We ran HISS on monoclinic VSr3O4 in P2/c and found that its calculated bandgap energy is 3.9 eV.
We ran GGA-PBEsol on hexagonal Mo2TaC3 in P-6m2 and found that its calculated bandgap energy is 0.0 eV.
We ran GW (G₀W₀@HSE06) on trigonal Be3Cd3Se5Te in P3m1 and found that its calculated bandgap energy is 2.4 eV.
We ran LDA on orthorhombic GaTa in Cmcm and found that its calculated bandgap energy is 0.0 eV.
When rhombohedral GaCdAsS in R3m (-1% equibiaxial strain in (0001)) is calculated with WC, the calculated bandgap energy is 0.4 eV.
When monoclinic AlGaS2Se in Cm is calculated with DD-PBE0, the calculated bandgap energy is 3.1 eV.
We ran r²SCAN+rVV10 on trigonal InVSbF6 in P3 (+2% equibiaxial strain in (0001)) and found that its calculated bandgap energy is 1.3 eV.
We ran HSE03+SOC on cubic Ru3TaB in Pm-3m and found that its calculated bandgap energy is 0.0 eV.
In experiments on unstrained CdF2 (Fm-3m), the band gap is 7.8 eV (an indirect gap, at an unstated temperature). We ran GW (G₀W₀@HSE06) on fluorite CdF2 (uniaxially strained by -2.25% along [111]) and found that its calculated bandgap energy is 6.5 eV.
Experimentally, unstrained ZnCu2GeSe4 (phase not stated) has a band gap of 1.6 eV (direct). We ran CAM-B3LYP on stannite ZnCu2GeSe4 in I-42m (under +1.8% shear between [001] and [100]) and found that its calculated bandgap energy is 3.4 eV.
When tetragonal Pd2Zr2Ca in I4/mmm is calculated with rev-vdW-DF2, the calculated bandgap energy is 0.0 eV.
When rhombohedral ordered Cd0.8Hg0.2S0.2Se0.8 in R3m is calculated with r²SCAN+D4+SOC, the calculated bandgap energy is 0.4 eV.